Simulation summary

PBE run on Cs2KSb (space group Cmcm) finished: formation energy per atom = -0.3 eV atom⁻¹
r2SCAN run on Cs2SnI3Cl3 (space group R3m) finished: V/N = 41 A^3/atom
r2SCAN run on K2BaGe4 (space group R3m) finished: calculated energy band gap = 1.1 eV
HSE06 run on CaAgP (space group P63/mmc) finished: V/N = 21 A^3/atom; vs observed: CaAgP (P-62m): volume = 19.93 Å³/atom (diffraction)
r²SCAN+rVV10 run on mercury(I) tungstate (Hg2WO4) (space group C2/c) finished: V/N = 16 A^3/atom
r²SCAN+D4 run on α-silver antimony disulfide (space group C2/c) finished: magnetic moment = 0.0 μB per atom
r²SCAN+U run on FrMnF3 (space group R-3m) finished: theoretical density = 5.98 g cm⁻³, formation energy ΔE_cp relative to the most competing phases = -12 meV atom⁻¹
r2SCAN run on GdIrPt (space group P4122) finished: formation energy per atom = -1.0 eV atom⁻¹
r2SCAN run on CaBe(CO3)F2 (space group Pm) finished: magnetic moment = 0.0 μB per atom
r2SCAN run on Zr6CoAl2 (space group P-62m) finished: incompressibility = 110 GPa
r2SCAN run on Ta2NiSi2 (space group Immm) finished: formation energy per atom = -0.7 eV atom⁻¹
r2SCAN run on VMnB4 (space group P6mm) finished: formation energy per atom = -0.5 eV atom⁻¹
HSE06 run on RbGe3As3 (space group Cmc21) finished: calculated energy band gap = 1.5 eV
LDA, by a search for non-collinear orders run on YMnAsN (space group Pmmn) finished: net magnetisation with non-collinear spins allowed = 0.00 μB per formula unit
r2SCAN run on Np2Co2In (space group P4/mbm) finished: maximum atomic magnetic moment μ_max = 3.44 μB, magnetization = 0.73 T, Fermi-level spin polarization magnitude = 56 %
HSE06 run on Li2LuYO4 (space group P21) finished: formation energy per atom = -3.0 eV atom⁻¹
HSE06 run on CaH(BH4) (space group P3m1) finished: calculated minimum direct band gap = 5.31 eV
r2SCAN run on La12Ni2Pb3 (space group I4/mmm) finished: magnetic moment = 0.2 μB per atom
r2SCAN run on V3W2Os3 (space group Pmm2) finished: V/N = 14 A^3/atom
r²SCAN+rVV10 run on Pb2S (space group P-3m1) finished: formation energy per atom = -0.2 eV atom⁻¹
the learned potential PET-OMATPES, at its own relaxed structure and not DFT's run on KVO2 (space group R-3m) finished: equilibrium volume predicted by a machine-learned interatomic potential = 12.31 A^3/atom, formation energy from a machine learning potential at its own optimized geometries = -2.269 eV atom⁻¹, machine-learned force field energy above the hull of competing phases at MLFF-optimised geometries = 44 meV atom⁻¹
r2SCAN run on Cs4K3PdP2 (space group Cmcm) finished: formation energy per atom = -0.3 eV atom⁻¹
r2SCAN run on SrNpS2 (space group R-3m) finished: formation energy per atom = -2.2 eV atom⁻¹
r²SCAN+rVV10 run on RbOH·2H2O (space group P42mc) finished: V/N = 9 A^3/atom
r2SCAN run on Dy2CoTiO6 (space group P21/c) finished: formation energy per atom = -3.2 eV atom⁻¹
r²SCAN+rVV10 run on cadmium phosphorus triselenide (Cd2P2Se6) (space group R-3) finished: layer exfoliation energy = 16.2 meV/Å^2, ionisation energy of a free-standing layer = 5.89 eV, isolated-layer net areal moment density m/A = 0 μB per nm², calculated smallest direct bandgap minus fundamental bandgap of an isolated layer = 0.35 eV, calculated band gap shift of the free-standing single layer relative to the bulk = 0.22 eV
HSE06 run on KTlPb2S3 (space group C2/m) finished: calculated minimum direct band gap = 1.81 eV
PBEsol run on Rb2Fe3U2O10 (space group P1) (remark: the magnetic order is undecided) finished: maximum atomic magnetic moment μ_max = 3.22 μB, magnetization = 0.19 T, Fermi-level spin polarization magnitude = 44 %, energy by which FM order is favored over the best competing order = -80 meV per magnetic atom
PBE run on La4Ru3 (space group I-43d), NM calculation finished: formation energy per atom = -0.1 eV atom⁻¹
rev-vdW-DF2 run on NbTe3 (space group Cmcm) finished: formation energy per atom = -0.4 eV atom⁻¹
r2SCAN run on KCuCd3S4 (space group Cm) finished: magnetic moment = 0.0 μB per atom
PBE run on Na3H(OH)2 (space group Ama2) finished: incompressibility = 17 GPa